CsFeI₃ [P6₃/mmc, #194], AFM, alternating (0001) planes by WC (remark: doubtful: the gap is so narrow that the bands may be crossed or inverted) -> computed band gap 0.03 eV
LaInS₂ [R3̄m, #166] by PBEsol -> reciprocal of the direction-averaged inverse hole effective mass 0.351 m_0
Ru₂IrCo₃Ni₂ [Pmmm, #47], (001) biaxial strain, ε = +1.5% by LDA -> net magnetic moment μ 0.63 μ_B/atom
PuSn₃ [Pm3̄m, #221] by r²SCAN (remark: not the ground state) -> volume per atom 25.5 Å3/atom; vs observed: volume 24.81 Å³/atom (diffraction)
Sn₄AtI₇ [Cm, #8] by HSE06 -> electron effective mass 0.31 m_0
VSe₂ [R3m, #160], cell parameters taken from TaSe₂ by r2SCAN+D3(BJ) -> computed band gap 0.00 eV
Ge₃SeTe₂ [P3m1, #156] by r2SCAN+rVV10 -> electron effective mass 0.22 m_0
ScSb [Pm-3m] by rSCAN -> volume per atom 23.7 Å3/atom; vs observed: ScSb (Fm-3m): volume 25.14 Å³/atom (diffraction)
N [Cmcm, #63], at 1.5 GPa by HSE06+D3 -> volume per atom 17.3 Å3/atom
TaW₃Se₆Te₂ [P6̄m2, #187] by HSE06+D3(BJ) -> computed band gap 0.00 eV
ordered Ge₀.₅Si₀.₅O₂ [P4̄2₁m, #113], biaxially strained by +1.6% in the (100) plane, cell otherwise fixed by PBEsol -> computed band gap 2.50 eV
La2Lu2SiGeO [Cmmm] by r²SCAN -> density of states N(E) averaged over approximately EF ± 0.4 eV 0.686 states/eV per atom, configurational energy (I4mm ordering taken as zero) 0.241 meV/atom
Y₂SSe₂ [R3m, #160] by rev-vdW-DF2 -> C13 13.47 GPa, C33 36.88 GPa, C44 7.65 GPa, Poisson's ratio νH in the Hill approximation 0.279
Ca₂Nb₂O₇ [C2/m, #12] by HSE06 -> heat of formation -3.09 eV/atom; vs observed: Ca2Nb2O7 (P21): formation enthalpy -3346 kJ/mol (298.15 K)
L12 CrPt₃ [Pm3̄m, #221], biaxially strained by +3% in the (110) plane, cell otherwise fixed by PBEsol -> density of states N(E) averaged over approximately EF ± 0.2 eV 1.319 states/eV per atom, Fermi velocity averaged over the Fermi surface 3.001 10⁵ m/s, electron spin polarization in an energy window around EF 56.25 %, highest spin moment of any atom 2.777 μB, magnetocrystalline anisotropy energy (MAE, easy axis positive) 0.401 meV/atom, uniaxial magnetocrystalline anisotropy constant Ku (positive for easy axis) 4.216 MJ/m³; vs observed: unstrained CrPt3 (Pm-3m): ordered moment 2.22 μB (for Cr, 300 K, ordered alloy)
Ge₆Si₅C₅ [Cm, #8], at 4 GPa by OFR2 -> density of states N(E) averaged over approximately EF ± 0.4 eV 0.218 states/eV per atom
C₂H₆Br₅SeTa [Cmc2₁, #36] by PET-OMat-S+D3(BJ) (machine-learned potential) (remark: without LO-TO splitting) -> highest optical phonon frequency at Γ 3108 1/cm
FeCo2Pb [Fm-3m] by r²SCAN -> C12 131.9 GPa, C44 72.51 GPa, highest spin moment of any atom 3.201 μB, Poisson's ratio νH in the Hill approximation 0.338, longitudinal sound speed in the polycrystalline material 4.590 km s⁻¹, vt (polycrystal) 2.274 km s⁻¹
Ga₅Al₂N₅Sb₂ [R3m, #160] by PBEsol -> density of states N(E) averaged over approximately EF ± 0.4 eV 0.129 states/eV per atom
HfTiSe4 [C2/m] by HSE06+D3(BJ) -> computed Eg^dir 0.474 eV
Cd₃Mg₃S₂Te₄ [P3m1, #156] by PBEsol -> ΘD (elastic) 184.2 K
PdV₂Se₆ [C2/m, #12] by r2SCAN+D3(BJ) -> density 6.340 g cm⁻³, mean nearest-neighbour (NN) spacing 2.470 Å, cell parameter a 12.96 Å, b-axis lattice constant 3.415 Å, unit-cell parameter c 8.310 Å, β angle of the conventional unit cell 103.6 °
HfFe₅ [F4̄3m, #216] by r²SCAN -> C44 103.2 GPa, highest spin moment of any atom 3.038 μB, element-resolved orbital moment for the most magnetic element 0.043 μB, Poisson's ratio νH in the Hill approximation 0.263, longitudinal sound speed in the polycrystalline material 5.543 km s⁻¹, vt (polycrystal) 3.145 km s⁻¹
alpha-YSF [P4/nmm, #129] by CHGNet 0.3.0 (machine-learned potential) -> volume per atom 16.5 Å3/atom; vs observed: YSF (P63/mmc): volume 19.88 Å³/atom (diffraction)
8H-ZnS [P6₃mc, #186], (112̄0) biaxial strain, ε = +2.4% by PBEsol -> reciprocal of the direction-averaged inverse hole effective mass 0.400 m_0, ΔE vs. the undeformed cell 9.058 meV/atom, average in-plane stress (tensile positive) 3.276 GPa; vs observed: unstrained ZnS (phase not stated): hole mass 0.58 m_e
Mg₃Pb₄S₇ [R3̄m, #166], at 1.5 GPa by PBEsol -> volume per atom 21.6 Å3/atom
SrLaSn4 [P2/m] by r²SCAN (remark: doubtful) -> density of states N(E) averaged over approximately EF ± 0.2 eV 0.474 states/eV per atom
Ca₂AlNbO₆ [Fm3̄m, #225], cell parameters taken from Sr₂AlNbO₆ by r2SCANh -> computed band gap 4.27 eV
HfVO4 [I41md], +1.5% uniaxial strain along [100] by r²SCAN -> unit-cell parameter c 6.054 Å, density 7.224 g cm⁻³, mean nearest-neighbour (NN) spacing 1.939 Å, shortest V–neighbor distance in the first coordination shell 1.904 Å, maximum first-shell bond length around vanadium 2.043 Å, average strain perpendicular to the loading direction -0.185 %
MgHgZn₂TeSe₃ [Cm, #8] by HSE06 -> volume per atom 26.8 Å3/atom
Y4SiO8 [C2/m], at 6 GPa by r²SCAN -> cell parameter a 13.52 Å, b-axis lattice constant 3.289 Å, unit-cell parameter c 9.718 Å, density 4.970 g cm⁻³, mean nearest-neighbour (NN) spacing 2.008 Å, shortest Y–neighbor distance in the first coordination shell 2.104 Å
Mn5Fe2Pt3 [P4/mmm] by optB88-vdW (remark: doubtful: it includes the strain energy of another functional's geometry) -> heat of formation -0.08 eV/atom